At the DFT-r2SCAN level, tetragonal CdRh5 (P4/mmm) (remark: without LO-TO splitting) shows a top optical phonon of 232 cm⁻¹.
At the r²SCAN+D3(BJ) level, 1T-SnSe2 (ε_biax = +3% in the (0001) plane) (remark: without LO-TO splitting) shows a top optical phonon of 236 cm⁻¹.
According to MACE-MPA-0 (machine-learned potential), cubic Sc3LaS4 (Pm-3m) (ε_biax = -1.5% in the (001) plane) (remark: without LO-TO splitting) has a top optical phonon of 369 cm⁻¹.
At the SOGGA level, tetragonal MnPtNi2 (P4/mmm) (remark: without LO-TO splitting) shows a top optical phonon of 272 cm⁻¹.
At the DFT-HSE06 level, AsNO (Cc) (remark: without LO-TO splitting) shows a top optical phonon of 1048 cm⁻¹.
According to DFT-HSE06, tetragonal CuTiHf (P4/mmm) (remark: without LO-TO splitting) has a top optical phonon of 260 cm⁻¹.
According to DFT-r2SCAN, Mg2Cd3Se2Te3 (Imm2) (at 2 GPa) (remark: without LO-TO splitting) has a top optical phonon of 304 cm⁻¹.
At the DFT-r2SCAN level, tetragonal PbO2 (I41/amd) (ε_biax = -1.5% in the (100) plane) (remark: without LO-TO splitting) shows a top optical phonon of 666 cm⁻¹. Experimentally, unstrained PbO2 (P42/mnm) has a highest zone-centre phonon of 653 cm⁻¹ (Raman).